When NbS$_{5}$Te$_{3}$V$_{2}$W [#6] is calculated with rev-vdW-DF2, the volume per atom is 21.0 Å³ per atom. When Ca$_{4}$Li$_{3}$NaSn$_{4}$Tl$_{4}$ [#215] is calculated with r2SCAN+D3(BJ)-ATM, the volume per atom is 25.4 Å³ per atom. When Ga$_{5}$InS$_{5}$Te [#8] is calculated with rev-vdW-DF2, the volume per atom is 24.3 Å³ per atom. We ran r2SCAN on AgAuNi$_{2}$Pb$_{4}$ [#10] and found that its volume per atom is 21.7 Å³ per atom. When AgAuPd$_{2}$Zn [#63] is calculated with PET-OMAD-S (machine-learned potential), the volume per atom is 15.1 Å³ per atom. When stannite Ag$_{2}$S$_{4}$SnZn is calculated with vdW-DF-cx, the volume per atom is 23.0 Å³ per atom. We ran r2SCAN on Co4Pt5Ni4 [I4/m] and found that its volume per atom is 12.7 Å³ per atom. When O$_{4}$ScTa [#31] is calculated with r2SCAN, the volume per atom is 19.5 Å³ per atom. When L11-ordered AuCu is calculated with r2SCAN, the volume per atom is 14.8 Å³ per atom. In the lab, AuCu (P4/mmm) shows a volume of 14.39 Å³/atom (diffraction). We ran BEEF-vdW on Co$_{2}$HfIn$_{2}$Ni$_{2}$Zr [#115] (remark: doubtful) and found that its volume per atom is 15.7 Å³ per atom. We ran HSE06+D3 on HfS$_{3}$Se$_{3}$SnTi [#8] and found that its volume per atom is 23.7 Å³ per atom. When FePtCu2 [P4mm] is calculated with EAM (force field), the volume per atom is 12.2 Å³ per atom. We ran r2SCAN+D3(BJ)-ATM on Al$_{3}$RhS$_{6}$ [#148] and found that its volume per atom is 17.3 Å³ per atom. When CHf$_{2}$Se [#160] is calculated with PET-OMAD-S (machine-learned potential), the volume per atom is 15.5 Å³ per atom. When Ba$_{2}$PdSn$_{6}$ [#164] is calculated with PET-OMAD-S (machine-learned potential), the volume per atom is 27.9 Å³ per atom. We ran SevenNet-l3i5 (machine-learned potential) on Cu$_{4}$NiRh$_{3}$ [#65] and found that its volume per atom is 12.8 Å³ per atom. When Bi$_{2}$La$_{2}$Mg$_{2}$O [#139] is calculated with MACE-MPA-0 (machine-learned potential), the volume per atom is 24.9 Å³ per atom. When AgAu$_{3}$Ti$_{2}$ [#74] is calculated with r2SCAN, the volume per atom is 17.1 Å³ per atom. When Ag$_{2}$AuC$_{6}$Na$_{3}$ [#12] is calculated with r2SCAN+rVV10, the volume per atom is 17.7 Å³ per atom. We ran OFR2 on AgRa2ReS6 [Fm-3m] and found that its volume per atom is 23.4 Å³ per atom. We ran r2SCAN on AgNiPd$_{3}$Sn [#160] and found that its volume per atom is 16.2 Å³ per atom. When WTe2 [Pmn21] is calculated with rVV10, the volume per atom is 27.0 Å³ per atom. When AuO [#15] is calculated with PBEsol (remark: doubtful: it relaxed to a cell whose proportions differ from the given one's by over 8%), the volume per atom is 15.9 Å³ per atom. When Al$_{2}$FeLiO$_{6}$ [#12] is calculated with r2SCAN (remark: not the ground state), the volume per atom is 10.0 Å³ per atom.